[DFT-LDA] LaY₂Ga₆ intermetallic [P3̄1m], Sn_{Ga} defect, substitution level 1/18 (remark: doubtful: it includes the strain energy of another functional's geometry): substitution energy = 0.29 eV
[TM] CaMg3Mo4O16 [C2] (remark: doubtful): hole mass (harmonic mean over directions) = 2.839 m_e
[r2SCAN+SOC] BaY₂O₄ (barium yttrium oxide) [Cmcm], Sc_{Ba} defect, substitution level 1/4: calculated widest gap near the Fermi level = 3.355 eV, calculated gap between filled and empty levels = 0.000 eV
[DFT (PBEsol)] Ag₃Ga₂ intermetallic [R3̄]: lowest optical phonon at the zone centre (negative if imaginary) = 14.05 cm⁻¹
[DFT-LDA] KCl2 [C2/m], (010) surface, 8.7 Å film: electron affinity = 4.03 eV
[r2SCAN+rVV10] ordered ReO3-type FeZrF₆, neutral Vac_{F} defect, periodic cell with 32 atoms (remark: doubtful: the run may have ended in a false, metastable or unconverged electronic or spin state): density of states within about 0.4 eV of the Fermi level = 0.175 states/eV per atom, spin polarisation near the Fermi level = -99.94 %
[DFT (PBEsol)] MgY₂Ga₂ intermetallic [P4/mbm], (100) facet, thickness t = 3.7 Å: work function = 3.21 eV
[BEEF-vdW] MnFe₂Al intermetallic [I4/mmm], vanadium at the iron position, substitution level 1/16 (remark: doubtful: the moment doesn't fit the electron count, so bands are partly filled on this k-mesh): net spin moment of the cell = 2.092 μB, largest spin moment on one atom = 2.223 μB
[r2SCAN meta-GGA] Pb₆S₃Se₂Te [P3̄m1], neutral Se_{S} defect (site 2 of 2), 36-atom cell, μi = μi(pure element): defect formation energy = 0.02 eV
[DFT (PBEsol)] Mo₅Cr₄ intermetallic [I4/mmm]: bulk modulus = 273 GPa
[r2SCAN+SOC] Pd₅Sn intermetallic [R32]: density of states within about 0.4 eV of the Fermi level = 0.672 states/eV per atom
[r2SCAN+D3(BJ)] HfTiSe3Te [Pm], neutral Hf vacancy, 24-atom cell, from the pure elements (remark: doubtful: the cell, or its vacuum, may be too small for this result): defect formation energy = 6.21 eV
[r2SCAN+SOC] Sc₃Zr intermetallic [P6̄m2], (112̄0) facet, thickness t = 8.1 Å: work function = 3.16 eV
[PET-OMat-S (machine-learned potential)] CuAu-ordered copper indium sulfide, Cr_{In} defect, substitution level 1/8: substitution energy = 0.67 eV
[TPSS] Ti4Rh4As3P [P-43m]: mean electron mass = 0.61 m_e
[HSE06 hybrid DFT] TaRe₃S₄Te₄ [R3m], P_{Te} defect (next to 3 Re), substitution level 1/16: density of states within about 0.4 eV of the Fermi level = 0.264 states/eV per atom
[DFT (PBEsol)] Sc2Mn2Ga2C [C2/m]: elastic Debye temperature = 473.3 K
[PET-OMat-S (machine-learned potential)] Ba3La6Co2Cu [P-31m]: volume = 38.5 Å³/atom
[DFT (PBEsol)] Fe3Co5 [P4mm], Mn substituting for Fe (site 1 of 3), 1 in 12: density of states within about 0.4 eV of the Fermi level = 0.969 states/eV per atom, spin polarisation near the Fermi level = -54.38 %, net spin moment of the cell = 65.98 μB, largest spin moment on one atom = 2.895 μB
[HSEsol+SOC] ordered Ir₂Si₀.₇₅Ge₀.₂₅ [Pm]: calculated band gap = 0.00 eV
[r2SCAN meta-GGA] Zr₃RuZn₂ intermetallic [P3̄m1], (101̄0) facet, thickness t = 12.0 Å: work function = 3.80 eV
[r2SCAN meta-GGA] La₂Sc₃ intermetallic [R3̄m], Lu_{Sc} defect (next to 3 La and 9 Sc), substitution level 1/21: substitution energy = -0.04 eV
[r2SCAN+D3(BJ)] potassium tantalum niobium oxide (K₂TaNbO₆) [Cm], neutral Vac_{K} defect (site 1 of 2), periodic cell with 30 atoms (remark: doubtful): net spin moment of the cell = 0.500 μB, largest spin moment on one atom = 0.050 μB
[Stillinger-Weber (force field)] HgZn₄SeS₃Te [Pm]: volume = 23.1 Å³/atom
[r2SCAN meta-GGA] Pd6CuIn [P4/mmm], Zn substituting for Pd (next to 2 Cu, 2 In and 8 Pd), 1 in 24: density of states within about 0.4 eV of the Fermi level = 0.736 states/eV per atom
[r2SCAN meta-GGA] Co₂Ni₃ intermetallic [R3̄m]: lattice constant a = 2.452 Å, lattice constant c = 30.46 Å, density = 9.232 g/cm³, mean distance to the nearest neighbour = 2.452 Å, shortest distance between two atoms = 2.452 Å; vs measured: Co0.4Ni0.6 (alloy, Fm-3m): density 9 g/cm³ (film, electrodeposited)
[r2SCAN meta-GGA] iridium palladium germanide (IrPdGe) [P4/nmm], (100) facet, thickness t = 9.6 Å: density of states within about 0.2 eV of the Fermi level = 0.599 states/eV per atom
[DFT-LDA] rhombohedral tungsten disulfide, 2D slab, 1L: ionization energy = 5.93 eV; vs measured: WS2 (R3m): ionisation energy 5.74 eV (film, 1 layer)
[r2SCAN+D3(BJ)-ATM] Hf₃S₅Te [P31m], neutral Fᵢ defect, periodic cell with 27 atoms: calculated widest gap near the Fermi level = 1.187 eV, calculated gap between filled and empty levels = 0.000 eV
[vdW-DF] Ni4CuIn [F-43m], Zn substituting for Ni, 1 in 16 (remark: not the ground state; doubtful: it includes the strain energy of another functional's geometry): substitution energy = -0.40 eV
[DFT (PBEsol)] TiCrAl4Ga2 [P4/mmm]: density of states within about 0.4 eV of the Fermi level = 0.443 states/eV per atom, spin polarisation near the Fermi level = 9.50 %, largest spin moment on one atom = 1.540 μB
[r2SCAN meta-GGA] YbFe₂ intermetallic [P6₃/mmc], (101̄0) facet, thickness t = 8.6 Å (remark: doubtful: it includes the strain energy of another functional's geometry): surface energy = 0.75 J/m2